Calculated properties

formula	space group	case	functional	bulk modulus B [GPa]	experiment
iron(III) vanadate (FeVO₄)	Cmmm, #65	-	PET-OMat-S (machine-learned potential)	169	FeVO4 (P2/c): bulk modulus 174 GPa (high-pressure powder XRD)
ZrTa	Cmmm, #65	-	EAM (force field)	148	-
indium(III) nitride (InN)	Fm3̄m, #225	in the YN lattice	r²SCAN	84	InN (rock-salt, Fm-3m): bulk modulus 163 GPa (high-pressure phase, zero-pressure value, energy-dispersive XRD)
NaLiAsPN₄	I4̄, #82	-	PET-OMAD-S (machine-learned potential)	108	-